Calculated properties

β-boric oxide [Cmc2₁]; r²SCAN; average volume per atom: 7.5 A^3/atom; vs experimental value: B2O3 (P3121): volume = 9.05 Å³/atom (diffraction)
SnBrI [Pnma]; vdW-DF2; bulk modulus B_0: 10 GPa
LiHg2TlS4 [I-42m]; SG4; harmonic average of the effective mass of holes over crystal directions: 0.235 m_e; isotropic shear modulus μ (Hill approximation): 13.78 GPa; modulus of elasticity (Hill average): 37.45 GPa; elastic stiffness c11: 52.36 GPa; elastic stiffness c12: 39.44 GPa
SrMg₂P₂O₈ [P3̄]; r²SCAN; calculated minimum direct band gap: 5.557 eV